First-principles data

Q: What does r²SCAN give for NbB12 [Fm-3m]?
A: The atomic volume is 7.6 Å^3/atom.

Task: estimate the r²SCAN result for NbPO5 [P2/m].
Answer: atomic volume 14.8 Å^3/atom
In the lab, NbPO5 (P4/n) shows a volume of 11.97 Å³/atom (diffraction).

Task: estimate the PBE0 result for orthorhombic-II ZrO2.
Answer: atomic volume 10.0 Å^3/atom
Experimentally, ZrO2 (P21/c) has a volume of 11.70 Å³/atom (diffraction).

Q: What does r²SCAN give for FeCoP5S [C2/m]?
A: The atomic volume is 14.3 Å^3/atom.

Q: What does HSE give for Na3LuTiO5 [P1]?
A: The atomic volume is 11.9 Å^3/atom.

Task: estimate the r2SCAN+rVV10 result for BaMo2As2 [Cm].
Answer: atomic volume 26.1 Å^3/atom

Task: estimate the r2SCAN+rVV10 result for KLi2TaS4 [I-42m].
Answer: atomic volume 23.3 Å^3/atom

Task: estimate the HSE result for Hf2O(PO4)2 [Cmce].
Answer: atomic volume 13.1 Å^3/atom